First-principles data

## ZnSiN<sub>2</sub> (space group R3m), ε<sub>biax</sub> = -2.4% in the (0001) plane
GGA-PBEsol results
unit-cell parameter a: 2.985 Å
unit-cell edge length c: 15.69 Å
mass density: 4.998 g/cm^3
mean NN distance: 1.764 Å
shortest center-to-vertex distance in the Zn coordination polyhedron: 1.919 Å
maximum distance from Zn to its first-shell neighbors: 2.080 Å

## Zr2WTiSi4 (space group Pm), -0.8% uniaxial strain along [100]
r²SCAN results
unit-cell parameter a: 5.077 Å
cell length b: 3.748 Å
unit-cell edge length c: 6.676 Å
mass density: 6.888 g/cm^3
mean NN distance: 2.520 Å
shortest center-to-vertex distance in the Si coordination polyhedron: 2.398 Å

## La<sub>6</sub>Mn<sub>6</sub>Si<sub>17</sub> (space group I-43m)
GGA-PBE results
unit-cell parameter a: 10.67 Å

## BaPb2As2O8 (space group P1), +1% biaxial strain in the (010) plane
GGA-PBEsol results
unit-cell parameter a: 5.661 Å
cell length b: 5.746 Å
unit-cell edge length c: 7.692 Å
mass density: 6.888 g/cm^3
mean NN distance: 1.887 Å
shortest center-to-vertex distance in the Pb coordination polyhedron: 2.311 Å

## Al<sub>4</sub>C<sub>2</sub>Sn (space group R3m), P = 2 GPa
PBE+D3(BJ) results
unit-cell parameter a: 3.215 Å
unit-cell edge length c: 34.80 Å
mass density: 4.008 g/cm^3
mean NN distance: 2.130 Å
shortest center-to-vertex distance in the C coordination polyhedron: 1.877 Å
maximum distance from C to its first-shell neighbors: 2.133 Å

## Ge<sub>2</sub>Bi<sub>2</sub>Te<sub>5</sub> (space group Cm), ε<sub>biax</sub> = -2.4% in the (001) plane
GGA-PBEsol results
unit-cell parameter a: 13.22 Å
cell length b: 5.951 Å
unit-cell edge length c: 9.437 Å
mass density: 7.333 g/cm^3
mean NN distance: 2.854 Å
shortest center-to-vertex distance in the Ge coordination polyhedron: 2.739 Å
experimental value: unstrained Ge2Bi2Te5 (trigonal, P-3m1): density 7.244 g/cm³ (calculated from lattice parameters)

## Sc8InGaAl2N12 (space group P-1), -3% (001) biaxial strain
GGA-PBE results
unit-cell parameter a: 6.128 Å
cell length b: 6.128 Å
unit-cell edge length c: 8.301 Å
mass density: 5.066 g/cm^3
mean NN distance: 2.152 Å
shortest center-to-vertex distance in the Ga coordination polyhedron: 2.137 Å

## NiSb2 (space group Pnnm), -1.6% biaxial strain in the (010) plane
r²SCAN results
unit-cell parameter a: 5.127 Å
cell length b: 6.362 Å
unit-cell edge length c: 3.795 Å
mass density: 8.107 g/cm^3
mean NN distance: 2.535 Å
shortest center-to-vertex distance in the Sb coordination polyhedron: 2.535 Å
experimental value: NiSb2 (Pnnm): a = 5.184, b = 6.318, c = 3.481 Å (diffraction, on the paper's own axes); unstrained NiSb2 (marcasite, Pnnm): density 8.01 g/cm³ (298 K)